DFT results

* monoclinic AlAsB₃N₃ [No. 6]: HSE06 hybrid DFT electronic density of states near the Fermi level (within about 0.4 eV) 0.124 states/eV per atom
* AgNbO3 [P21/c]: SevenNet-0 (machine-learned potential) volume 12.8 Å^3/atom; vs measured: AgNbO3 (Pbcm): volume = 12.15 Å³/atom (292 K, diffraction)
* trigonal Hg₄Se₃Te₃Zn₂ [No. 156], Ga incorporated on the Zn sublattice (next to 4 Se), 1 out of 6: optB88-vdW (remark: doubtful: it includes the strain energy of another functional's geometry) energy of substitution 0.49 eV
* (010) monoclinic BrTe₂ThTl surface [No. 11], 8.9 Å thick layer: r2SCAN meta-GGA conduction band minimum below the vacuum level 3.66 eV
* (100) tetragonal ordered Cs₀.₅Rb₀.₅BrF surface [No. 107], 4.2 Å thick layer: HSE06 hybrid DFT calculated direct gap Eg,dir 3.858 eV
* cubic GaLiPtZr [No. 216]: PET-OMAD-S+D3(BJ) (machine-learned potential) volume 14.9 Å^3/atom
* monoclinic Cd₃K₃Na₃PbS₁₂Sn₂ [No. 5]: r2SCAN meta-GGA strong optical absorption onset E_onset at 10 μm⁻¹ 2.455 eV, R(589 nm) 19.72 %, refractive index at 589 nm 2.594, Im(ñ) at 589 nm 0.088, refractive index at 193 nm 2.021, Im(ñ) at 193 nm 1.484
* hexagonal Ga₂S₃, Pb incorporated on the Ga sublattice (site 2 of 2), 1 out of 12: r2SCAN meta-GGA calculated largest eigenvalue gap in the neighborhood of the Fermi level 1.583 eV, calculated energy of the lowest unoccupied state relative to the highest occupied state 0.251 eV; vs measured: undoped Ga2S3 (α): band gap = 3.42 eV (77 K, transmission and reflectivity)
* monoclinic Fe₉LaNb₂ [No. 12], Ti incorporated on the Nb sublattice, 1 out of 6: DFT (PBEsol) (remark: doubtful) energy of substitution -0.42 eV
* PbFCl-type EuOCl [P4/nmm]: optPBE-vdW electronic density of states near the Fermi level (within about 0.4 eV) 1.684 states/eV per atom, near-EF spin polarization 99.99 %, largest local spin magnetic moment μ_spin 6.061 μ_B
* fluorite-type N₂U: HSE06 hybrid DFT formation enthalpy -1.51 eV atom⁻¹
* orthorhombic CuO₂Sr, Ag incorporated on the Sr sublattice, 1 out of 8: HSE06 hybrid DFT electronic density of states near the Fermi level (within about 0.4 eV) 0.118 states/eV per atom
* rhombohedral HfIn₂MnO₆ [No. 146], neutral Hf antisite on the Mn site, 40-atom supercell: HSE06 hybrid DFT calculated largest eigenvalue gap in the neighborhood of the Fermi level 1.464 eV, calculated energy of the lowest unoccupied state relative to the highest occupied state 1.464 eV, total magnetization of the cell 15 μ_B, largest local spin magnetic moment μ_spin 4.572 μ_B
* HoTlSe2 [R-3m], (11-20) surface, 4.1 Å film: MGGAC net magnetic moment μ 1.00 μB per atom
* orthorhombic Co₃Fe₂Ir₇ [No. 65]: r2SCAN meta-GGA electronic density of states near the Fermi level (within about 0.4 eV) 1.008 states/eV per atom, near-EF spin polarization -8.47 %, modulus of rigidity (Hill average) 127.2 GPa, VRH Young's modulus 329.2 GPa, largest local spin magnetic moment μ_spin 3.162 μ_B, alloy formation enthalpy from the Cmmm parent compounds Fe₅Ir₇ and Co₅Ir₇ -19.75 meV atom⁻¹
* Hg2Zn4SeTe5 [Cm], Cd substituting for Hg (next to 2 Se and 2 Te), 1 in 6: mBEEF (remark: doubtful: it includes the strain energy of another functional's geometry) energy of substitution -0.78 eV